{"formula": "stannite-type HgCu2GeS4", "case": "under uniaxial strain of -1.5% in the [110] direction", "experiment": "unstrained HgCu2GeS4 (I-42m): volume = 19.84 Å³/atom (diffraction)", "xc": "PBEsol", "V/N [Å3/atom]": 19.4}
{"formula": "MgCsAs", "sg": "P4/nmm, tetragonal", "xc": "LDA", "V/N [Å3/atom]": 28.5}
{"formula": "Na2GeTeO6", "sg": "R-3", "experiment": "Na2GeTeO6 (P-31c): volume = 11.96 Å³/atom (diffraction)", "xc": "HSE06", "V/N [Å3/atom]": 10.4}
{"formula": "Mg3BN3", "sg": "P4/mmm", "case": "-1.2% uniaxial strain along [001]", "experiment": "unstrained Mg3BN3 (P63/mmc): volume = 12.46 Å³/atom (diffraction)", "xc": "LDA", "V/N [Å3/atom]": 10.2}
{"formula": "AlHg2CuTe4", "sg": "I-42m, tetragonal", "xc": "MACE-MPA-0 (machine-learned potential)", "V/N [Å3/atom]": 32.7}
{"formula": "AlGa2BSb4", "sg": "P3m1, trigonal", "xc": "HSE06", "V/N [Å3/atom]": 26.2}
{"formula": "YPd", "sg": "Cmcm", "xc": "MEAM (force field)", "V/N [Å3/atom]": 21.7}
{"formula": "ZnSe", "sg": "Cm, monoclinic", "experiment": "ZnSe (F-43m): volume = 22.55 Å³/atom (diffraction)", "xc": "PET-MAD-S 1.6 (machine-learned potential)", "V/N [Å3/atom]": 22.8}
{"formula": "BaMoSbO6", "sg": "P312", "xc": "PBEsol+U", "V/N [Å3/atom]": 15.5}
{"formula": "ZrLi2RbKTe4", "sg": "P2, monoclinic", "xc": "LDA", "V/N [Å3/atom]": 32.0}
{"formula": "YAgSeS", "sg": "P3m1", "case": "1 + 1 superlattice", "xc": "r2SCAN", "V/N [Å3/atom]": 24.7}
{"formula": "Mg4CsPAs2", "sg": "P4/mmm, tetragonal", "xc": "LDA", "V/N [Å3/atom]": 24.6}